Calculated properties

Calculations on ferberite (iron tungstate) (alternating spin-up and spin-down (001) planes) with PBEsol yield a highest spin moment of any atom of 3.461 μ_B and a total energy with respect to the ferromagnetically initialised solution of 78.30 meV per Fe atom. When FeWO4 (P2/c) is measured, the ordered moment is 4.75 μB (for Fe, at 30 K, by neutron diffraction, on a powder).
With PBE+U, we obtain for Cu2Gd5In3 (space group Cmcm) a highest spin moment of any atom of 7.090 μ_B.
Calculations on La3FeAl2O9 (space group P4/mmm) with LDA (remark: doubtful) yield a highest spin moment of any atom of 2.212 μ_B.
Calculations on Cr3MnSe4 (space group P2/m) with HSE06 yield a highest spin moment of any atom of 4.306 μ_B.
Calculations on As2CrMg2O9 (space group Iba2) with r²SCAN yield a highest spin moment of any atom of 2.090 μ_B.
With PBE, we obtain for BaSrFeBiO6 (space group F-43m) (remark: not the ground state) a highest spin moment of any atom of 2.480 μ_B.
Calculations on NaMnO2 (space group P2/c) (-1.6% biaxial strain in the (010) plane) with PBEsol yield a highest spin moment of any atom of 3.411 μ_B, a ΔE vs. the undeformed cell of 4.248 meV per atom and a half-trace of the in-plane stress tensor (compression negative) of -3.821 GPa. When unstrained NaMnO2 (C2/m) is measured, the ordered moment is 2.92 μB (for Mn, neutron powder diffraction).
With r²SCAN, we obtain for K3MnNaO4 (space group C2/c) a highest spin moment of any atom of 3.370 μ_B.
Calculations on Ca3CrO6Sr (space group C2/c) with r²SCAN yield a highest spin moment of any atom of 2.000 μ_B.
With PBEsol, we obtain for AsCr4LiO8 (space group I-4m2) (biaxial ε_∥ = -0.5%, (001) plane) a highest spin moment of any atom of 2.245 μ_B, a ΔE vs. the undeformed cell of 0.283 meV per atom and a half-trace of the in-plane stress tensor (compression negative) of -0.891 GPa.
Calculations on CdNi3O4 (space group Pm-3m) ([111] axis strained uniaxially by +1%) with LDA (remark: doubtful) yield a highest spin moment of any atom of 0.000 μ_B.
Calculations on O3TiV (space group R3c) ((10-10) in-plane biaxial strain of +2%, no out-of-plane cell relaxation) with PBE yield a highest spin moment of any atom of 1.883 μ_B, a ΔE vs. the undeformed cell of 10.89 meV per atom and a half-trace of the in-plane stress tensor (compression negative) of 8.553 GPa.
Calculations on Li3Cd2VO6 (space group C2/m) with PBE+U yield a highest spin moment of any atom of 0.000 μ_B.
With HSE06, we obtain for a sheet of AgCrP2Se6 (+2.4% uniaxial strain in its plane, at right angles to a shortest lattice vector) a highest spin moment of any atom of 3.133 μ_B.
With PBEsol+U, we obtain for FeMnO6P2 (space group Cm) (fixed MnFeAs2O6 cell) a highest spin moment of any atom of 4.326 μ_B.
Calculations on Mn2O6TiV (space group P-1) with r²SCAN yield a highest spin moment of any atom of 4.490 μ_B.
Calculations on spinel zinc thiochromite (space group Fd-3m) ([001] axis strained uniaxially by -0.5%) with r²SCAN yield a highest spin moment of any atom of 2.766 μ_B.
Calculations on nickel tungstate (space group P2/c) ([001] axis strained uniaxially by -3.6%) with HSE06 yield a highest spin moment of any atom of 1.725 μ_B. Experimentally, unstrained NiWO4 (P2/c) has an ordered moment of 2.25 μB (single crystal, for Ni, single-crystal neutron diffraction).
Calculations on InSbNi2O6 (space group R3) (-3% biaxial strain in the (0001) plane) with mBJ yield a highest spin moment of any atom of 1.749 μ_B. Experiment gives unstrained InSbNi2O6 (trigonal corundum-related Ni3TeO6 type, R3) an ordered moment of 1.89 μB (for Ni, 1.7 K, neutron powder diffraction).
Calculations on GaMg2O5V (space group Cc) with r²SCAN yield a highest spin moment of any atom of 1.850 μ_B.
With PBE, we obtain for Al4Ni15Ti (space group P4/mmm) a highest spin moment of any atom of 0.270 μ_B.
Calculations on CsCrP2Se7 (space group C2) (+0.5% uniaxial strain along [100]) with PBE yield a highest spin moment of any atom of 2.845 μ_B, a ΔE vs. the undeformed cell of 0.111 meV per atom and a uniaxial normal stress (compression negative) of 0.217 GPa.
With HSE06, we obtain for ClMn2P (space group Cm) a highest spin moment of any atom of 3.817 μ_B.
Calculations on ErLiSe2 (space group R-3m) with HSE06 yield a highest spin moment of any atom of 3.002 μ_B.